Calculated properties

## Tl2CuMnCl6 [C2/m], spins up-up-down
LDA results
net magnetic moment: 0.13 μB per atom

## CrPd5Te [P4/mmm]
HSEsol results
net magnetic moment: 0.00 μB per atom

## RhNi3Ag4 [R3m]
N12 results
net magnetic moment: 0.07 μB per atom

## Au3Ni4 [C2/m], on the lattice of Rh3Ni4
mBEEF results
net magnetic moment: 0.38 μB per atom

## CrTe2 [C2/m], spins up-up-down
GGA-PBEsol results
net magnetic moment: 0.27 μB per atom
experimental value: CrTe2 (P-3m1): saturation moment per atom 0.5667 μB

## MnIrO4 [P2/m], (100) in-plane biaxial strain of +1%
rVV10 results
net magnetic moment: 0.36 μB per atom

## Pb2Cu2Cr2TeS5 [Pm]
HSEsol results
net magnetic moment: 0.50 μB per atom

## BaCo2Ge [P6_3/mmc], under 3 GPa
GGA-PBEsol results
remark: doubtful
net magnetic moment: 0.33 μB per atom

## anti-ThCr2Si2-type Gd2BiO2
MVS results
net magnetic moment: 2.79 μB per atom

## Na2Fe2OSe2 [I4/mmm], magnetic moments in a 90° spiral
BLYP results
net magnetic moment: 0.00 μB per atom

## RbCo3O6 [C2/m], +2% biaxial strain in the (010) plane
PBEsol+SOC results
net magnetic moment: 0.20 μB per atom

## Pt5Ni [P4/mmm], spins alternating (100) planes
GGA-PBEsol results
remark: doubtful
net magnetic moment: 0.00 μB per atom

## RuCo4Ga3 [P4/mmm]
PBEsol+SOC results
remark: doubtful
net magnetic moment: 0.13 μB per atom

## PbGd2NiO5 [Immm]
BEEF-vdW results
net magnetic moment: 1.77 μB per atom

## FeCoSi [P6_3/mmc]
rev-vdW-DF2 results
net magnetic moment: 0.73 μB per atom

## L21 MnCo2Ge, +2% (111) biaxial strain, out-of-plane dimension fixed
r²SCAN results
net magnetic moment: 1.26 μB per atom
experimental value: unstrained MnCo2Ge (Fm-3m): saturation moment per atom 1.278 μB (saturation magnetisation)

## C12H8Br2CuN4 [P-1]
r²SCAN results
net magnetic moment: 0.04 μB per atom

## Fe2CoMn3 [P2/m]
r²SCAN results
remark: doubtful
net magnetic moment: 0.00 μB per atom

## Co2Pt2NiAl [C2/m], -3% uniaxial strain along [001]
r²SCAN results
remark: doubtful: the cells may be in different spin or electronic states, so their differences needn't come from the stated change
net magnetic moment: 0.72 μB per atom

## BaSrLuFeO6 [F-43m]
GGA-PBEsol results
net magnetic moment: 0.30 μB per atom

## Ru6CoNi3 [P4mm]
SOGGA results
remark: doubtful
net magnetic moment: 0.10 μB per atom

## NbMoGa6 [P4/mmm]
r2SCAN+rVV10 results
net magnetic moment: 0.10 μB per atom

## VTi5Al2 [R-3m]
HSE results
net magnetic moment: 0.53 μB per atom

## EuPd5 [P6/mmm], with the lattice vectors of EuNi5
v2-sregTM results
net magnetic moment: 1.09 μB per atom

## Sr2CoO3Cl [P4/nmm], ↑↓↑↓ spin stacking of (100) planes
GGA-PBEsol results
net magnetic moment: 0.00 μB per atom

## MnIr3 [I4/mmm], ↑↑↓ spin order
r²SCAN results
net magnetic moment: 0.25 μB per atom

## AgFe2SbTe4 [Fmm2]
GGA-PBEsol results
remark: not the ground state
net magnetic moment: 0.70 μB per atom

## IrCo3 [Imm2], -1.6% biaxial strain in the (001) plane
HSE results
remark: doubtful: the cells may be in different spin or electronic states, so their differences needn't come from the stated change
net magnetic moment: 1.63 μB per atom

## Mn3AlTe6 [Pm], under 4.5 GPa
LDA results
net magnetic moment: 0.84 μB per atom

## RuFe2ZnC [P4/mmm], at 5 GPa
GGA-PBEsol results
net magnetic moment: 0.76 μB per atom

## MnGa4 [Im-3m]
LDA results
remark: not the ground state
net magnetic moment: 0.08 μB per atom

## MnFe2Ga [P4/mmm]
r²SCAN results
remark: not the ground state
net magnetic moment: 1.23 μB per atom